Q: What does optB88-vdW give for orthorhombic LuScMn<sub>2</sub>Ru<sub>2</sub>Si<sub>4</sub> [C222, orthorhombic]?
A: The near-Fermi-level density of states (DOS, window half-width ≈ 0.4 eV) is 0.532 states/eV per atom, the spin polarization near E<sub>F</sub> is -10.45 % and the highest spin moment of any atom is 2.519 μB.

Task: estimate the r2SCAN+rVV10 result for hexagonal tantalum nitride [P6<sub>3</sub>/mmc, hexagonal].
Answer: near-Fermi-level density of states (DOS, window half-width ≈ 0.4 eV) 0.162 states/eV per atom

Q: What does HSE give for trigonal Pd-Ni-In-Bi compound PdNiIn<sub>2</sub>Bi [P3m1, trigonal] (remark: doubtful: it includes the strain energy of another functional's geometry)?
A: The E<sub>f</sub> is -0.27 eV per atom.

Task: estimate the r2SCAN+SOC result for orthorhombic La-Cu-Au compound LaCuAu<sub>2</sub> [Cmcm, orthorhombic].
Answer: near-Fermi-level density of states (DOS, window half-width ≈ 0.4 eV) 0.461 states/eV per atom

Task: estimate the HSE result for tetragonal calcium cobalt gold silicide CaCoAuSi<sub>2</sub> [I-4m2, tetragonal] (remark: doubtful).
Answer: volume 17.5 Å^3/atom

Task: estimate the r²SCAN result for inverse Heusler Mn<sub>2</sub>CoGe [F-43m, cubic] (remark: doubtful: the run may have ended in a false, metastable or unconverged electronic or spin state).
Answer: magnetization M 2.24 μB/atom
As measured, Mn2CoGe (F-43m) has a saturation moment per atom of 0.7475 μB (polycrystal, 5 K, SQUID).

Q: What does r²SCAN give for orthorhombic Ta-Nb-Mn compound Ta<sub>5</sub>Nb<sub>5</sub>Mn<sub>2</sub> [Pmma, orthorhombic] (2 + 2 superlattice)?
A: The average distance from Ta to its 14 nearest neighbors is 2.987 angstrom.

Q: What does HSE06+D3 give for a sheet of Sc2Se3 (two layers, parallel, Se over Se)?
A: The EA is 4.68 eV.

Q: What does GGA-PBEsol give for tetragonal manganese vanadium iron silicide MnVFeSi [I-4m2, tetragonal] (3 + 3 superlattice) (remark: doubtful)?
A: The magnetization M is 0.56 μB/atom.

Q: What does WC give for tetragonal zirconium titanium germanide ZrTiGe [P4/nmm, tetragonal] (remark: doubtful: it includes the strain energy of another functional's geometry)?
A: The E<sub>f</sub> is -0.81 eV per atom.

Q: What does r2SCAN+rVV10 give for orthorhombic Ti-Ni-Pt-Al compound TiNiPt<sub>2</sub>Al<sub>2</sub> [Amm2, orthorhombic] (remark: doubtful: it includes the strain energy of another functional's geometry)?
A: The E<sub>f</sub> is -0.79 eV per atom.

Q: What does r²SCAN give for orthorhombic Ta-Fe-Ru compound Ta<sub>6</sub>FeRu [Amm2, orthorhombic] (1 + 1 superlattice)?
A: The average distance from Fe to its 8 nearest neighbors is 2.755 angstrom.

Q: What does HSE give for Ba2ZrTiO6 [Cmcm] (2 + 2 superlattice) (remark: doubtful: two programs disagree under PBEsol)?
A: The calculated electronic band gap is 3.81 eV.
In the lab, Ba2ZrTiO6 (alloy, Pm-3m) shows a band gap of 3.3 eV (diffuse reflectance).

Task: estimate the r2SCAN+rVV10 result for trigonal sodium titanium disulfide [P-3m1, trigonal].
Answer: E<sub>f</sub> -1.65 eV per atom

Q: What does GGA-PBEsol give for cubic Hf-Fe-Ir-Al compound HfFeIrAl [F-43m, cubic]?
A: The volume is 14.3 Å^3/atom.

Q: What does GGA-PBEsol give for Ti2TaMoCu2 [P2_1/m] ((2,2) superlattice)?
A: The near-Fermi-level density of states (DOS, window half-width ≈ 0.4 eV) is 0.732 states/eV per atom.

Q: What does WC give for tetragonal Ta-Ti compound TaTi [P4/nmm, tetragonal] (4 + 4 superlattice)?
A: The calculated electronic band gap is 0.00 eV.

Q: What does r²SCAN give for cubic Ti-Ni-Pt compound Ti<sub>6</sub>NiPt [Pm-3, cubic] (1 + 1 superlattice)?
A: The density is 7.291 g/cc, the ⟨d<sub>NN</sub>⟩ is 2.523 angstrom, the unit-cell parameter a is 4.976 angstrom, the average distance from Pt to its 12 nearest neighbors is 2.793 angstrom and the average distance from Ni to its 12 nearest neighbors is 2.770 angstrom.

Q: What does GGA-PBEsol give for hexagonal Cr<sub>2</sub>Co<sub>2</sub>SiGe [P-6m2, hexagonal] (1 + 1 superlattice)?
A: The density is 7.799 g/cc, the ⟨d<sub>NN</sub>⟩ is 2.351 angstrom, the unit-cell parameter a is 4.002 angstrom, the lattice parameter c is 4.951 angstrom, the average distance from Ge to its 11 nearest neighbors is 2.516 angstrom and the average distance from Si to its 11 nearest neighbors is 2.505 angstrom.

Task: estimate the PBEsol+DMFT result for rhombohedral Co-Pd-Mn-Ni compound CoPdMnNi [R3m, rhombohedral] (1 + 1 superlattice).
Answer: calculated electronic band gap 0.00 eV

Q: What does rev-vdW-DF2 give for trigonal Sn<sub>4</sub>S<sub>4</sub>Se<sub>3</sub>Te [P3m1, trigonal]?
A: The volume is 25.3 Å^3/atom.

Q: What does r²SCAN give for monoclinic Ba<sub>2</sub>CPNIBr [Pm, monoclinic] (2 + 2 superlattice)?
A: The E<sub>f</sub> is -1.44 eV per atom.

Task: estimate the r²SCAN result for tetragonal nickel oxide [P4<sub>2</sub>/mmc, tetragonal].
Answer: c<sub>44</sub> 45.43 GPa, Poisson's ratio (Voigt–Reuss–Hill average) 0.366, isotropic aggregate V<sub>P</sub> 6.815 km/s, transverse elastic wave velocity in the polycrystal 3.130 km/s and θ<sub>D</sub> from the mean sound velocity 493.2 K
When NiO (Fm-3m) is measured, the longitudinal speed of sound is 6.58 km/s (298 K), the transverse speed of sound is 3.68 km/s (293 K) and the Debye temperature is 579 K (298 K, from elastic constants, sound velocities). When NiO (R-3m) is measured, the Poisson's ratio is 0.28 (single crystal, 298 K, Voigt-Reuss-Hill average of measured pseudocubic elastic constants).

Task: estimate the HSE result for NaYbSe2 [P63/mmc].
Answer: directional harmonic mean hole mass ⟨1/m<sub>h</sub>*⟩⁻¹ 0.433 m_0